First-principles data

Pd3Zr (I4/mmm)
functional: r²SCAN+SOC
volume per atom: 16 Å³ per atom
lab value: Pd3Zr (P63/mmc): volume 15.74 Å³/atom (diffraction)

RuWNbTa (P4mm)
functional: r²SCAN
a: 3.192 Å
length of lattice vector c: 6.397 Å
mass per unit volume: 14.23 g/cc
mean nearest-neighbour distance: 2.758 Å

Ni5Ge (Cmmm)
functional: GGA-PBEsol
DOS within ~0.2 eV of EF: 1.288 states/eV per atom
spin polarisation near the Fermi level: -20.46 %
GH: 83.06 GPa
VRH-averaged elastic modulus E: 221.5 GPa
maximum atom-resolved spin moment: 0.138 Bohr magnetons
ν (Hill average): 0.334

HgAg2I4 (P-42m)
functional: GGA-PBEsol
E_f: -0.4 eV atom⁻¹

PbIn2I6 (R3)
functional: PET-MAD-S 1.6 (machine-learned potential)
elastic tensor component C44: 6.00 GPa
ν (Hill average): 0.319
longitudinal sound speed in the polycrystalline material: 1.750 km/s
transverse wave speed cT in a polycrystalline solid: 0.902 km/s
θD^el: 86.17 K

Mg6S2Te3Se (P1)
functional: GGA-PBEsol
remark: without LO-TO splitting
highest Γ-point phonon frequency: 326 cm⁻¹

Fr2AgInCl6 (Fm-3m)
functional: GGA-PBEsol
remark: doubtful
static dielectric constant: 10

TiScN2 (R-3m)
functional: PBEsol+DMFT
maximum long-time d-shell magnetic moment in the paramagnetic phase: 0.085 Bohr magnetons
largest instantaneous d-shell moment m_inst: 1.382 Bohr magnetons
m*/m_band: 1.131

Sc4Sb3Se (Pm-3m)
functional: HSE
DOS within ~0.2 eV of EF: 0.243 states/eV per atom

D019 WCo3 (P63/mmc), +3% biaxial strain in the (10-10) plane
functional: GGA-PBEsol
volume per atom: 12 Å³ per atom
lab value: unstrained WCo3 (P63/mmc): volume 11.69 Å³/atom (diffraction)

WSe3 (Im-3), (001) biaxial strain, ε = -2%
functional: HISS
calculated band gap: 0.0 eV

AuBiW2O8 (I-4)
functional: MACE-MPA-0 (machine-learned potential)
lowest zone-centre optic mode frequency (negative when imaginary): -44.84 cm⁻¹

Al2In2N3P (Pmm2)
functional: HSE
calculated band gap: 0.8 eV

Cu2Au3 (Immm)
functional: GGA-PBEsol
remark: doubtful
b: 3.403 Å

Zr2Hf2CN3 (P4mm)
functional: PET-OMat-S (machine-learned potential)
volume per atom: 12 Å³ per atom

TaCoRh (C2/m)
functional: DFT-LDA
DOS within ~0.2 eV of EF: 0.736 states/eV per atom

ZnCa2Sr3N3Cl3 (Cm)
functional: PET-MAD-S 1.6+D3(BJ) (machine-learned potential)
E_f: -1.6 eV atom⁻¹

Au2KPSe4 (I222), at 3 GPa
functional: GGA-PBEsol
remark: without LO-TO splitting
highest Γ-point phonon frequency: 415 cm⁻¹

RhFeZr2 (P4/mmm)
functional: GAM
volume per atom: 18 Å³ per atom

AuSr2As (R3m)
functional: SCAN
remark: doubtful: it includes the strain energy of another functional's geometry
energy relative to the Fm-3m phase: 96.97 meV per atom

BeNaAs (P-6m2)
functional: HSE
calculated band gap: 1.1 eV

CaGe2O5 (P-1), -2% biaxial strain in the (100) plane
functional: r²SCAN
calculated band gap: 3.8 eV

MoTa3SiP3 (Amm2)
functional: HSE
remark: doubtful: it includes the strain energy of another functional's geometry
E_f: -0.8 eV atom⁻¹

LaAgZn2 (F-43m)
functional: r²SCAN
mass per unit volume: 7.436 g/cc
mean nearest-neighbour distance: 3.014 Å
a: 6.961 Å
average nearest-neighbor distance at the 8-coordinate La site: 3.014 Å